First-principles data

At the DFT-r2SCAN level, the (101) surface of PdNiCuO₄ (Imma, No. 74) shows a WF of 4.6 eV.

According to r²SCAN+rVV10, the (112̄0) surface of Al₃GaCdSb₄Se (R3m, No. 160) has an ionisation energy of 5.2 eV.

According to DFT-PBEsol, C15 Laves phase Ir₂Ce has a modulus of rigidity (G) of 80 GPa and an E of 214 GPa.

At the RPBE level, the (201̄) surface of tungsten diarsenide (C2/m, No. 12) shows a ΔE_H (RPBE) of -0.08 eV.

At the r²SCAN+rVV10 level, Ta₂Se (P4/nmm, No. 129) shows an energy cost of exfoliation per unit area (ΔE_exf) of 34.3 meV/Å² and an exfoliation energy per unit area without the van der Waals term of 8.36 meV/Å².

At the DFT-r2SCAN level, the (110) surface of trirutile WCr₂O₆ (atoms: relaxed in HSE06, against: GaAs) shows a semilocal ionisation potential IP = E_vac − EV of 6.73 eV and a CBM depth below vacuum (semi-local functional) of 5.53 eV.

In experiments on In0.75Ga0.25As (alloy, F-43m), the band gap is 0.57 eV (12 K, band-to-band photoluminescence peak). According to DFT-HSE06, luzonite-type In₀.₇₅Ga₀.₂₅As (P4̄3m, No. 215) has a calculated Eg of 0.5 eV.

At the DFT-PBEsol level, the (001) surface of low-temperature Ir₂LaSi₂ (same orientation, cut at a different position) shows a WF of 2.4 eV.

At the r²SCAN+rVV10, without spin-orbit coupling, over all directions level, AlGaSrSe₄ (P4/nbm, No. 125) shows an average electron effective mass of 0.33 mₑ.

Measurements on Te (P3121) find a bulk modulus of 23 GPa (measurement temperature between 1 and 300 K). According to DFT-r2SCAN, tellurium (P3₁21, No. 152) has a compression modulus of 16 GPa.

At the DFT-r2SCAN level, GaPdY₂ (P2₁/m, No. 11) shows a calculated Eg of 0.0 eV.

At the DFT-r2SCAN level, Y5Ni2 (C2/c) shows a surface energy γ of the lowest-energy face in its most stable termination of 1.08 J/m^2 and a work function of the most stable termination of the lowest-energy surface of 2.98 eV.

Measurements on Hg3Tl2Se4 (C2/c) find an optical gap of 1.57 eV (at an unstated temperature). At the DFT-HSE06 level, Hg₃Tl₂Se₄ (C2/c, No. 15) shows a calculated Eg of 1.8 eV.

At the DFT-HSE06 level, Ga₆Sr₅O₁₄ (P2₁/c, No. 14) shows a calculated minimum direct band gap of 4.76 eV.

At the DFT-r2SCAN level, the (110) surface of Ti5Se4 (I4/m) shows a non-dissociative NH₃ adsorption energy with the r2SCAN functional of -0.99 eV.

According to DFT (LDA), AlTaHfC (P6̄m2, No. 187) has an atomic volume of 15 Å³/atom.